Calculated properties

| Compound | Space group | Case | Method | Remark | Result | experiment |
|---|---|---|---|---|---|---|
| Lu₃Al | No. 221 | - | r²SCAN | - | mean atomic volume 24.8 A^3/atom | - |
| clausthalite (lead monoselenide) | - | - | HSE06 | - | calculated band gap 0.80 eV | band gap = 0.27 eV (halite) |
| HfGeSe₄ | No. 88 | +1.2% uniaxial strain along [100] | r2SCAN+D3(BJ) | - | electronic density of states near the Fermi level (within about 0.4 eV) 0.239 states/eV per atom | - |
| TiWCu | No. 129 | +3.6% biaxial strain in the (110) plane | HSE06 | - | electronic density of states near the Fermi level (within about 0.2 eV) 0.405 states/eV per atom | - |
| SbBP₂ | No. 156 | - | HSEsol | - | electronic density of states near the Fermi level (within about 0.2 eV) 0.280 states/eV per atom | - |
| Ti₅Mo₄Al | No. 123 | - | PBEsol | - | mean atomic volume 15.5 A^3/atom | - |
| BaMg₃O₄ | No. 65 | - | BEEF-vdW | without LO-TO splitting | maximum zone-center phonon frequency (no LO-TO splitting) 560 1/cm | - |
| ordered ZnS₀.₈Te₀.₂ | No. 119 | - | r²SCAN | - | mean atomic volume 21.2 A^3/atom | - |
| Na2HfTeO6 | R-3 | - | PBEsol | - | ΔHf -2.11 eV/atom | - |
| Ta4WRu3 | I4/mmm | - | r²SCAN | - | mean atomic volume 16.0 A^3/atom | - |
| Sc₃Au₂Rh | No. 123 | - | LDA | - | electronic density of states near the Fermi level (within about 0.2 eV) 0.800 states/eV per atom | - |
| Ba2ZrSnO6 | P4/mmm | - | HSE06 | - | a-axis length 4.170 Å; cell length c 8.275 Å; mass per unit volume 6.701 g/cm3; avg. NN distance rNN 2.238 Å | - |
| GaAl3As4 | P-43m | - | PBEsol | - | wavenumber of the lowest-lying optical phonon at the Brillouin zone centre (negative if imaginary) 79.49 1/cm; directionally averaged lattice thermal conductivity κL at 300 K 40.70 W/m-K; average lattice thermal conductivity of the isotopically pure crystal at 300 K 41.09 W/m-K | - |
| K₂InBr₅ | No. 5 | - | PBEsol | - | mean atomic volume 39.1 A^3/atom | - |
| Rb₄Pd₂Se₃S | No. 8 | - | MACE-MPA-0 (machine-learned potential) | - | G_Hill 11.41 GPa; modulus of elasticity (Hill average) 30.02 GPa; highest phonon frequency at q = 0 for the cell used in the calculation 273.8 1/cm; E_mix (ref. Rb₂PdS₂ and Rb₂PdSe₂, both Immm) 2.906 meV/atom; Poisson's ratio (Voigt–Reuss–Hill average) 0.315; isotropic aggregate VP 3.036 km s⁻¹ | - |
| WRh₂ | No. 63 | - | WC | - | electronic density of states near the Fermi level (within about 0.2 eV) 0.831 states/eV per atom | - |
| bismuth diselenide (BiSe₂) | No. 2 | - | AFQMC | - | cohesive energy 2.884 eV/atom | - |
| Ba₂ZnTeO₆ | No. 225 | - | r²SCAN | - | ΔHf -2.21 eV/atom | - |
| CaNb2O6 | C2/m | -0.5% biaxial strain in the (001) plane | PBEsol | - | wavenumber of the lowest-lying optical phonon at the Brillouin zone centre (negative if imaginary) 141.2 1/cm; mean electronic dielectric constant ε∞ 4.292; directionally averaged long-wavelength refractive index 2.072 | unstrained CaNb2O6 (fersmite, Pbcn): refractive index = 2.1 (single crystal, middle principal value) |
| CrAl₂ | No. 191 | - | HSE06 | - | wavenumber of the lowest-lying optical phonon at the Brillouin zone centre (negative if imaginary) -139.3 1/cm | - |
| InSbSeTe₂ | No. 12 | - | PET-MAD-S 1.6+D3(BJ) (machine-learned potential) | - | K0 32 GPa | - |
| α′-Ag₃In | No. 221 | +2.25% shear strain between [001] and [110] | HSE06 | without LO-TO splitting | maximum zone-center phonon frequency (no LO-TO splitting) 146 1/cm | - |
| Ag₃SO₄F | No. 215 | - | r²SCAN | - | wavenumber of the lowest-lying optical phonon at the Brillouin zone centre (negative if imaginary) 28.58 1/cm | - |
| TiAu4 | I4/mmm | - | r²SCAN | doubtful: it relaxed to a cell whose proportions differ from the given one's by over 8%; without LO-TO splitting | maximum zone-center phonon frequency (no LO-TO splitting) 220 1/cm | - |
| BaAuZn₂ | No. 166 | - | MACE-MPA-0 (machine-learned potential) | - | G_Hill 16.13 GPa; modulus of elasticity (Hill average) 42.58 GPa; c11 86.14 GPa; c12 42.04 GPa; c13 16.26 GPa; c33 53.40 GPa | - |
| CuInSTe | No. 24 | - | PBEsol | - | mean atomic volume 24.9 A^3/atom | - |
| Ga₂AlPSb₂ | No. 44 | - | PET-OMAD-S (machine-learned potential) | - | K0 58 GPa | - |
| Li₂AcBSe₃S | No. 8 | - | PBEsol | - | wavenumber of the lowest-lying optical phonon at the Brillouin zone centre (negative if imaginary) 78.27 1/cm; mean electronic dielectric constant ε∞ 6.688; directionally averaged long-wavelength refractive index 2.586 | - |
| rock-salt tantalum(IV) carbide | No. 225 | +3% uniaxial strain along [111], other dimensions held | LDA | without LO-TO splitting | maximum zone-center phonon frequency (no LO-TO splitting) 541 1/cm | - |
| C15 NbCr₂ | - | +1% biaxial strain in the (001) plane | r²SCAN | - | mean atomic volume 13.9 A^3/atom | unstrained NbCr2 (Fd-3m): volume = 14.13 Å³/atom (diffraction) |
| MgCdGe₂As₄ | No. 82 | at 2 GPa | PET-OMat-S (machine-learned potential) | without LO-TO splitting | maximum zone-center phonon frequency (no LO-TO splitting) 296 1/cm | - |
| Ca₄Cd₄Si₃Ge | No. 107 | - | BEEF-vdW | doubtful: it includes the strain energy of another functional's geometry | ΔHf -0.31 eV/atom | - |